Calculated properties

Within PBEsol+DMFT at 600 K, paramagnetic, CoF<sub>6</sub>K<sub>2</sub>Pd in #2 (double counting: following, kelvin: 600) is found to have a paramagnetic DMFT band gap of 4.0 eV, a maximum persistent local magnetic moment along one axis in the paramagnetic state (DMFT) of 2.9 μB and a highest DMFT-calculated instantaneous local moment along the quantization axis of 2.93 μB.

LiNi2AlO6 in C2/m was studied in r²SCAN+rVV10, where its shear modulus G equals 52 GPa and its Young's modulus equals 131 GPa.

Na2AuSb in Cmcm was studied in DFT-r2SCAN, where its ρ<sub>calc</sub> equals 5.89 g/cm^3, its energy relative to competing phases equals -54 meV atom⁻¹ and its crystal binding energy relative to isolated atoms equals 2.58 eV/atom.

HfMnO<sub>3</sub> in #167 was studied in r²SCAN+U, where its calculated minimum direct band gap equals 3.63 eV.

Within DFT-r2SCAN, AuCuLiSi in #216 is found to have a ρ<sub>calc</sub> of 9.21 g/cm^3, an energy relative to competing phases of 93 meV atom⁻¹, a crystal binding energy relative to isolated atoms of 3.62 eV/atom and a D(E<sub>F</sub>) of 0.22 per eV per atom.

Within DFT-PBE, Bi<sub>3</sub>Cs<sub>2</sub>Sr in #194 is found to have a ρ<sub>calc</sub> of 6.50 g/cm^3, an energy relative to competing phases of 57 meV atom⁻¹, a crystal binding energy relative to isolated atoms of 2.26 eV/atom and a D(E<sub>F</sub>) of 0.36 per eV per atom.

Ge in P-3m1 was studied in DFT-r2SCAN, where its ρ<sub>calc</sub> equals 5.25 g/cm^3, its energy relative to competing phases equals 86 meV atom⁻¹, its crystal binding energy relative to isolated atoms equals 3.79 eV/atom and its D(E<sub>F</sub>) equals 0.21 per eV per atom. When Ge (Fd-3m) is measured, the cohesive energy is 377 kJ/mol (atomisation enthalpy). When Ge (cubic, Fd-3m) is measured, the density is 5.323 g/cm³ (298 K).

Within PBEsol+DMFT at 600 K with a fixed double counting, CoNi<sub>2</sub>Y in #166 (double counting: fixed, kelvin: 600) is found to have a magnetic-ion character at the poorer band edge in DMFT, set to 0 if gapless or if a wide band determines the gap of 0.0 %.

Within PBEsol+DMFT at 600 K with a fixed double counting, Fe<sub>4</sub>Ge<sub>4</sub>Zr<sub>3</sub> in #139 (double counting: fixed, kelvin: 600) is found to have a magnetic-ion character at the poorer band edge in DMFT, set to 0 if gapless or if a wide band determines the gap of 0.0 %.

Within DFT-r2SCAN, Ag<sub>2</sub>Ca<sub>2</sub>In in #127 (element: H) is found to have an average binding energy E<sub>b</sub> of H in the voids of the host lattice of 0.20 eV/atom, a relative volume change on filling with hydrogen of 1.6 %, an inserted H per f.u. of 2, a ΔE vs. competing phases (H-filled host) of 158 meV atom⁻¹ and an unsigned volume change on hydrogen uptake, per atom taken up of 1.0 Å3.

CsTiF4 in Pmna (transition: Néel) was studied in r²SCAN+U fit to orders, mean field, where its T_N^MF (total-energy mapping) equals 71 K.

Within HSEsol, ordered Rb<sub>0.5</sub>Li<sub>0.5</sub>AlSe<sub>2</sub> in #11 is found to have a calculated band gap E<sub>g</sub> of 2.90 eV.

Within r²SCAN linear response, CaMnO<sub>3</sub> in #221 is found to have a magnon band width W<sub>mag</sub> (linear-response method) of 55 meV, a Weiss temperature from linear-response exchange parameters of -535 K and a spin-wave velocity v<sub>sw</sub> from linear-response theory of 16.4 km/s.

Hf3AlN in Pm-3m was studied in DFT-PBE, where its volume per atom equals 17.2 A^3/atom.

Within DFT-r2SCAN, BeCO3 in Pna21 is found to have a magnetization M of 0.00 Bohr magnetons per atom.

Within r²SCAN with spin-orbit coupling in second variation, HfMnP in Pnma is found to have a r2SCAN m<sub>orb</sub> at the site with the largest local moment of 0.049 μB.

Within DFT-r2SCAN, Ir<sub>2</sub>NiTh<sub>3</sub> in #63 (no spin) is found to have a formation enthalpy of -0.86 eV/atom.

CaMnO<sub>2</sub> in #227 was studied in DFT-r2SCAN, where its calculated band gap E<sub>g</sub> equals 2.43 eV.

Li<sub>4</sub>N<sub>2</sub>Ni in #71 was studied in DFT-r2SCAN, where its ρ<sub>calc</sub> equals 2.21 g/cm^3 and its crystal binding energy relative to isolated atoms equals 3.35 eV/atom.

Within DFT-r2SCAN, Li2MnAlH6 in P-3m1 is found to have a formation enthalpy of -0.25 eV/atom.

F<sub>6</sub>NaRu in #148 was studied in DFT-r2SCAN, where its volume per atom equals 14.6 A^3/atom.

Within DFT-PBE, GeMn<sub>2</sub>Pd<sub>5</sub> in #123 is found to have a largest local moment of 4.02 μB, a magnetization of 0.02 T, an abs((N_↑ − N_↓)/(N_↑ + N_↓)) at E<sub>F</sub> of 20 % and a lowest energy among non-FM spin configurations, referenced to FM of -61 meV per magnetic atom.

CoNiO<sub>6</sub>Te<sub>2</sub> in #4 was studied in r²SCAN+U, where its volume per atom equals 14.6 A^3/atom.

Within r²SCAN+U+rVV10, CuTiCl6 in P-1 is found to have a calculated minimum direct band gap of 0.86 eV.

Within DFT-HSE06, otavite (CCdO<sub>3</sub>) is found to have a calculated minimum direct band gap of 5.63 eV.

FNbO<sub>4</sub>Th in #15 was studied in DFT-r2SCAN, where its ρ<sub>calc</sub> equals 6.18 g/cm^3, its energy relative to competing phases equals 243 meV atom⁻¹ and its crystal binding energy relative to isolated atoms equals 6.87 eV/atom.

Within DFT-r2SCAN, Be<sub>2</sub>Rh in #189 is found to have a magnetization M of 0.00 Bohr magnetons per atom.

Within r²SCANh, Cs<sub>2</sub>F<sub>6</sub>MoNa in #225 is found to have a volume per atom of 17.2 A^3/atom.

Br<sub>7</sub>HgMnW in #5 was studied in r²SCAN+U+rVV10, where its formation enthalpy equals -0.75 eV/atom.

Within DFT-r2SCAN, AlCo<sub>2</sub>Si in #225 is found to have a volume per atom of 10.8 A^3/atom.

Within r²SCAN+U+rVV10, Br<sub>4</sub>Cs<sub>2</sub>Mn in #62 is found to have a volume per atom of 38.1 A^3/atom. As measured, Br4Cs2Mn (Pnma) has a volume of 38.27 Å³/atom (diffraction).

Within DFT-HSE06, Li<sub>3</sub>O<sub>4</sub>Ta in #13 is found to have a calculated minimum direct band gap of 6.18 eV. Measurements on Li3O4Ta (alloy, Fm-3m) find a smallest direct gap of 4.95 eV (diffuse reflectance).